DFT results

Crystal, Symmetry, Case, expt., Functional, Remark, Ionization energy [eV]
Sn2GeSe6, -, "neutral tin vacancy in a sheet, cell size N_atoms = 27", -, PBE, doubtful, 5.39
(111) cubic barium chloride surface, -, 16.7-Å-thick slab, -, LDA, -, 7.30
CdZnCl2Br2, Cm, "two-dimensional (2D) nanosheet, 2L", -, LDA, -, 7.35
(100) yttrium orthoaluminate perovskite surface, -, 10.7-Å-thick slab, -, PBEsol, -, 6.34
(11-20) MgSnSb2 surface, R3m, 4.6-Å-thick slab, -, PBEsol, -, 5.09
(100) Pb2SSe surface, P4/nmm, 4.3-Å-thick slab, -, PBEsol, -, 4.84
SiO2, -, "(0001) film, about 7 Å thick, with Se for the outermost O", -, PBE, -, 6.41
(110) chalcopyrite beryllium silicon nitride surface, -, 5.8-Å-thick slab, -, RPBE, -, 6.11
(11-20) magnesium tin nitride surface, P3m1, 5.1-Å-thick slab, -, PBEsol, -, 5.18
(010) tantala surface, Pmmn, 19.5-Å-thick slab, -, PBE, -, 5.51
GaAlN2, Pmn21, "(100) surface, 7.9 Å film", -, PBE, -, 5.71
(10-10) gallium nitride surface, -, 11.2-Å-thick slab, GaN (P63mc): ionisation energy 7.5 eV (p-type; sum of electron affinity and band gap), HSE06@PBE, -, 6.51
(110) cesium fluorosilicate surface, Fm-3m, 12.5-Å-thick slab, -, vdW-DF2, -, 8.10
(11-20) BaCd2CTe surface, P3m1, 8.8-Å-thick slab, -, HSE06, -, 4.19
Hf4SeS7, -, two-dimensional (2D) nanosheet, -, PBE, -, 6.15
gallium telluride, R3m, "two-dimensional (2D) nanosheet, 1L", GaTe (C2/m): ionisation energy 4.95 eV, HSE06@PBE, -, 5.66
(010) CdPbO2 surface, P2_1/m, 4.0-Å-thick slab, -, PBE, -, 4.98
titanium dioxide(B), C2/m, "(110) facet, 10.7-Å-thick slab", TiO2 (P42/mnm): ionisation energy 8.2 eV ((110) face), HSEsol, -, 8.41
(11-20) MgHg2STe2 surface, P3m1, 6.7-Å-thick slab, -, PBEsol+D3(BJ), -, 5.37
GaSBr, Pmmn, "sheet, 1 layer", -, PBE+D3(BJ)+SOC, -, 6.37
(110) ZrGeTe4 surface, Cmc2_1, 11.5-Å-thick slab, -, PBE, -, 4.70
sinoite (disilicon dinitride oxide), -, "(010) facet, 5.5-Å-thick slab", -, LDA, -, 6.65
(110) chalcopyrite copper indium diselenide surface, I-42d, 6.1-Å-thick slab, "CuInSe2 (I-42d): ionisation energy 5.65 eV (single crystal, (011) face, photoelectron spectroscopy)", PBEsol, -, 5.15
Bi3SbSe6, -, "neutral selenium vacancy (site 2 of 6) in a sheet, cell size N_atoms = 20", -, PBE+D4, doubtful, 5.33
ZrTiSn2S8, -, two-dimensional (2D) nanosheet, -, LAK, -, 6.99
(100) Al5PAs4 surface, Imm2, 4.0-Å-thick slab, -, r2SCAN, -, 5.98
CdHgTe2, P3m1, "(11-20) surface, 6.9 Å film", -, AM05, -, 5.19
Ge2SSe, Pmc21, "sheet, 3 layers", "Ge2SSe (alloy, Pnma): ionisation energy 5.6 eV (XPS)", HSE06@PBE, doubtful, 4.88
GST124, R3m, "two-dimensional (2D) nanosheet, 2L", -, r2SCAN, doubtful, 4.17
(010) InGaN2 surface, Pmc2_1, 11.8-Å-thick slab, -, PBE, -, 5.09
(11-20) Ga3PAsSb surface, P3m1, 8.2-Å-thick slab, -, HSE06, -, 5.29
wurtzite InSb, P63mc, "(11-20) surface, 4.7 Å film", InSb (F-43m): ionisation energy 4.8 eV (photoemission threshold), PW91, -, 4.88